Compound, Symmetry, Case, Theory, Remark, Result, measured
manganese aluminum silicide (Mn2Al3Si2), Cm, "V(Al)^× (site 3 of 3), 35-atom cell, from the pure elements", MACE-MPA-0 (machine-learned potential), -, defect formation energy 1.07 eV, -
BiSbSe2Te, R3m, -, PBEsol+D3, -, reciprocal of the direction-averaged inverse hole effective mass 0.267 mₑ, -
ZnCdHg6S4Te2Se2, Cm, -, N12, -, mixing enthalpy with respect to Imm2 CdHg3S2TeSe and Imm2 ZnHg3S2TeSe 0.550 meV/atom, -
Zr3NbSi4C8, Pm, "V(Si)^× (site 4 of 4), 32-atom cell, from the pure elements", SevenNet-0 (machine-learned potential), -, defect formation energy 4.12 eV, -
ordered Hf0.6Ti0.4Se2, C2/m, "two-dimensional structure, 2 layers", HISS, -, calculated min. direct gap 0.992 eV, -
potassium iridium sulfide (KIrS2), R-3m, -, evGW0@r2SCAN, -, calculated largest energy gap near the Fermi level 2.190 eV; calculated E_LUMO − E_HOMO 2.190 eV, -
ScOBr, -, "Lu(Sc) in a sheet, 1 in 8", PBEsol, -, electron affinity 3.87 eV, -
Mg2Cd3S4Te, R3m, "(11-20)-oriented surface, 8.3 Å film", r2SCAN+rVV10, -, IP 6.01 eV, -
Co-Ni-Cu compound CoNi3Cu2, P3m1, -, PBEsol, -, C13 116.5 GPa; C33 384.7 GPa; C44 74.21 GPa; maximum site-projected spin moment 1.709 μ_B; Hill-averaged Poisson ratio 0.309; polycrystalline longitudinal elastic wave velocity v_l 5.939 km s⁻¹, -
magnesium nickel fluoride (MgNi3F8), R-3m, "two-dimensional structure, 1 layer", r2SCAN+rVV10, -, maximum site-projected spin moment 1.748 μ_B, -
Pd-Ag-Au-In compound Pd3AgAu4In4, P3m1, -, PBEsol, -, formation energy from the elements -0.26 eV/atom, -
titanium nitride (Ti6N5), C2/m, "(110)-oriented surface, 12.8 Å film", r2SCAN+D3(BJ)-ATM, -, calculated band gap 0.00 eV, -
calcium lanthanum nitride (CaLa4N4), I4/m, "(100)-oriented surface, 8.2 Å film", HSE06, doubtful: it includes the strain energy of another functional's geometry, surface energy σ 0.62 J/m², -
Zr2In9, P-3, -, mBEEF, -, density of electronic states g(E) within roughly 0.4 eV on either side of the Fermi level 0.422 states/eV per atom, -
Mg-Pt-Cu compound MgPtCu4, F-43m, -, PBEsol, -, density of electronic states g(E) within roughly 0.4 eV on either side of the Fermi level 0.360 states/eV per atom, -
Cr-Fe-Co compound CrFeCo2, I-4m2, "(100)-oriented surface, 5.2 Å film", PBEsol+DMFT, -, max. long-lived d moment (PM state) 3.389 μ_B; max. d-shell μ_inst 3.704 μ_B, -
Pb2AuI7, P-1, -, HSE06, -, calculated E_LUMO − E_HOMO 1.570 eV, -
Ga5N2P2Sb, R3m, "(11-20)-oriented surface, 7.3 Å film", HSE06, doubtful: this k-mesh is coarse for a metal, IP 4.76 eV, -
Pt-Cu compound Pt4Cu3, I4/mmm, -, MEAM (force field), -, volume 13.7 Å3/atom, -
ordered Sn0.4Ge0.6, C2, "Sb(Sn) (next to 2 Ge and 2 Sn), 1 in 12", SOGGA, doubtful: it includes the strain energy of another functional's geometry, substitution energy E_sub 0.56 eV, -
Fe-Pt compound FePt, C2/m, -, r2SCAN-L, -, density of electronic states g(E) within roughly 0.2 eV on either side of the Fermi level 0.671 states/eV per atom; Fermi-surface average of v_F 3.897 10⁵ m/s; electron spin polarization in an energy window around E_F -54.95 %; maximum site-projected spin moment 2.951 μ_B, "FePt (P4/mmm): ordered moment = 2.8 μB (for Fe, by neutron diffraction, on a bulk sample)"
ZrUS2Se2, Pmn21, -, r2SCAN+SOC, -, density of electronic states g(E) within roughly 0.4 eV on either side of the Fermi level 0.387 states/eV per atom; maximum site-projected spin moment 1.972 μ_B; maximum magnitude of the site-projected orbital moment 1.137 μ_B, -
Y-Co-Ni compound Y3Co2Ni, P4/mmm, "(110)-oriented surface, 9.4 Å film", HSE06, -, calculated band gap 0.00 eV, -
perovskite YScO3, -, "Cr(Sc), 1 in 8", N12, doubtful: it includes the strain energy of another functional's geometry, substitution energy E_sub 3.90 eV, -